DFT results

Formula & Symmetry & Case & Method & Remark & Result & experiment \\
\hline
rhombohedral magnesium cyanamide & R$\bar{3}$m, rhombohedral & - & r2SCAN+rVV10 & - & lowest optical phonon frequency 263 cm⁻¹; max. Gamma-point phonon frequency (incl. LO/TO splitting) 2286 cm⁻¹; total hyperbolic bandwidth 329 cm⁻¹ & - \\
rhombohedral iridium(III) bromide & R$\bar{3}$, rhombohedral & - & r2SCAN+rVV10 & without LO-TO splitting & maximum zone-center phonon frequency (no LO-TO splitting) 224 cm⁻¹ & - \\
orthorhombic Ta$_{5}$Mo$_{2}$B$_{4}$C$_{4}$ & Immm, orthorhombic & - & PBEsol, from the Fermi surface & - & mean plasma frequency 4.37 eV & - \\
tetragonal BeInAlTe$_{4}$ & I$\bar{4}$, tetragonal & - & hybrid DFT (HSE06) & - & calculated band gap E$_{g}$ 1.74 eV & - \\
CsSrAu2Sb2 & P-3m1 & - & r2SCAN+rVV10 & - & net magnetization 0.00 μB per atom & - \\
orthorhombic LaTi$_{2}$O$_{5}$F & Pnma, orthorhombic & - & DFT (r2SCAN) & - & enthalpy of formation -3.62 eV atom⁻¹ & - \\
trigonal Gd$_{2}$SnS$_{2}$Br$_{4}$ & P$\bar{3}$m1, trigonal & - & r2SCAN+rVV10, calibrated & - & δ$_{IS}$(¹¹⁹Sn) 4.27 mm/s & - \\
cubic Th$_{2}$CdTe & Fm$\bar{3}$m, cubic & wavelength: 633, thickness: 10 & PBEsol, from the optical spectrum & - & Drude plasma frequency 4.18 eV & - \\
HgZnAsO4 & C2/m & - & r2SCAN+rVV10 & - & net magnetization 0.00 μB per atom & - \\
rock salt indium monotelluride & - & - & linear response in r2SCAN & - & EPC constant λ calculated with r2SCAN 0.79 & electron–phonon coupling constant = 0.78 (polycrystal, by McMillan's formula, McMillan equation from Tc and calorimetric Debye temperature) \\
tetragonal ReGaAl$_{2}$ & P4$_{2}$/mnm, tetragonal & - & DFT (r2SCAN) & - & mass density 7.01 g cm⁻³; atomization energy per atom 4.54 eV atom⁻¹; Fermi-level density of states 0.456 per eV per atom & - \\
Li₂AlCl₅ & P2₁ & - & r2SCAN+rVV10 & - & net magnetization 0.00 μB per atom & - \\